Calculated properties

r2SCAN+SOC run on A15 Cr3Pt in Pm-3n, at 4.5 GPa finished: V/N = 12.3 Å^3/atom; vs measured: Cr3Pt (Pm-3n) at ambient pressure: volume 13.08 Å³/atom (diffraction)
Stillinger-Weber (force field) run on Cd3S2Te in P63mc finished: V/N = 27.6 Å^3/atom
PBEsol+D3(BJ) run on double antiperovskite Li6OSI2 finished: V/N = 15.9 Å^3/atom
vdW-DF3-opt2 run on Ba2SrIn2 in P-3m1 finished: V/N = 41.4 Å^3/atom
PET-OMAD-S (machine-learned potential) run on PdTe2 in P-3m1 finished: V/N = 23.7 Å^3/atom; vs measured: volume 23.90 Å³/atom (113 K, diffraction)
SevenNet-l3i5 (machine-learned potential) run on Lu4HfZrN6 in C2/m finished: V/N = 12.8 Å^3/atom
OFR2 run on InSc3Ag2 in P4/mmm finished: V/N = 20.3 Å^3/atom
r2SCAN+D3(BJ) run on ZrTiAl6 in P-6m2 finished: V/N = 16.1 Å^3/atom
r²SCAN run on InB3P2Sb2 in P3m1 finished: V/N = 18.1 Å^3/atom
optB88-vdW run on GeBi4Te7 in P-3m1 finished: V/N = 35.2 Å^3/atom
PET-MAD-S 1.6 (machine-learned potential) run on WGe2 in I4/mmm finished: V/N = 15.0 Å^3/atom
r2SCAN+rVV10 run on LiLa2NbO6 in P21/c finished: V/N = 12.7 Å^3/atom
HSE06 run on Ta2AgCu5 in P4/mmm finished: V/N = 13.8 Å^3/atom
HSE06 run on CaAg5 in F-43m finished: V/N = 20.6 Å^3/atom
PBEsol run on Al4BSb5 in R3m finished: V/N = 26.9 Å^3/atom
HSE06 run on SrPb2Bi in P4/mmm finished: V/N = 31.8 Å^3/atom
PET-OMat-S (machine-learned potential) run on Mg3ZnO4 in R-3m, -0.5% [0001] uniaxial strain finished: V/N = 9.8 Å^3/atom
MACE-MPA-0 (machine-learned potential) run on NbIrPb in F-43m finished: V/N = 21.3 Å^3/atom
r²SCAN run on Sn5Ge4Si in Imm2 finished: V/N = 28.4 Å^3/atom
MACE-MPA-0 (machine-learned potential) run on Y3NiAg2 in P4/mmm finished: V/N = 22.8 Å^3/atom
PET-OMat-S (machine-learned potential) run on Ga2SSe2 in Imm2, (001)-plane biaxial strain: +1% finished: V/N = 25.7 Å^3/atom
LDA run on ZrIrAuZn in I-4m2 finished: V/N = 15.8 Å^3/atom
r²SCAN run on TiAl3-type TaPd3, (001)-plane biaxial strain: -1.5% finished: V/N = 15.0 Å^3/atom; vs measured: unstrained TaPd3 (I4/mmm): volume 15.01 Å³/atom (diffraction)
r2SCAN+rVV10 run on D022 Mn3Ge (remark: not the ground state; doubtful) finished: V/N = 13.8 Å^3/atom
LDA run on TeSe2 in C2 (remark: doubtful: it relaxed to a cell whose proportions differ from the given one's by over 8%) finished: V/N = 25.2 Å^3/atom
r²SCAN run on Pb2SeTe in Pmc21 (remark: doubtful: it relaxed to a cell whose proportions differ from the given one's by over 8%) finished: V/N = 39.1 Å^3/atom
PBEsol run on BaSi6N8O in Imm2, (001)-plane biaxial strain: -2.4% finished: V/N = 11.5 Å^3/atom
r²SCAN run on Zr8As3P in I4mm finished: V/N = 19.5 Å^3/atom
HSE06 run on RbAu2PSe4 in I222, at p = 1.5 GPa finished: V/N = 28.1 Å^3/atom
r2SCAN+D3(BJ) run on LiInSe2 in P-4m2 finished: V/N = 25.6 Å^3/atom
GFN1-xTB (tight binding) run on GeSi2 in Imma, +0.5% [010] uniaxial strain finished: V/N = 22.7 Å^3/atom
Stillinger-Weber (force field) run on Cd5HgS4Se2 in P3m1 finished: V/N = 25.8 Å^3/atom